First-principles data

PtBa₂O₃ (space group Immm, No. 71)
functional: DFT-HSE06
computed VBM–CBM gap: 1.70 eV

PtRbCs (space group P6₃/mmc, No. 194), (101̄3)-oriented surface
functional: r²SCAN+rVV10
remark: perhaps lowered by a distortion
surface formation energy: 0.38 J m-2

AgTaSc₂C₂ (space group P6₃/mmc, No. 194)
functional: DFT-r2SCAN
remark: the magnetic order is undecided
maximum atomic magnetic moment μ_max: 0.06 Bohr magnetons
μ0M: 0.06 T
Fermi-level spin polarization magnitude: 17 %
magnetic energy difference ΔE = E_other − EFM (lowest-energy other order): 2 meV per magnetic atom

Na₂Al₂O₇B₂ (space group P3̄1c, No. 163)
functional: DFT-r2SCAN
volume per atom: 11.8 Å^3/atom
measured: volume = 11.78 Å³/atom (diffraction)

AlWO₆H₃ (space group P6₃, No. 173)
functional: r²SCAN+rVV10
G-modulus: 24 GPa
Young's modulus of elasticity: 63 GPa

Th₃La₂O (space group C2/m, No. 12), (1 1 2̄)-oriented surface
functional: DFT-r2SCAN
surface formation energy: 0.94 J m-2

SnTiTe (space group P4/nmm, No. 129)
functional: DFT-r2SCAN
volume per atom: 22.5 Å^3/atom

Ti9Au2C6Cl4 (space group P-31m)
functional: DFT-r2SCAN
ΔHf: -1.13 eV/atom

MgAg₂GeS₄ (space group I4̄, No. 82)
functional: DFT-HSE06
computed VBM–CBM gap: 2.45 eV

Bi3Ga5O12 (space group Ia-3d)
functional: DFT-r2SCAN
computed VBM–CBM gap: 3.66 eV

Mg₁₄SiTe₁₆ (space group Cmm2, No. 35)
functional: r²SCAN+rVV10
net spin moment: 0.00 μB/atom

Li6Mg6In6Te17Se (space group P1)
functional: the study of doping limits (r²SCAN, against HSE06's band edges)
upper limit of the Fermi level under n-type doping, measured down from the CBM: 0.92 eV
EF − EV at the p-type doping limit: 0.82 eV
lower of the two doping limits, each measured into the gap from its band edge: 0.82 eV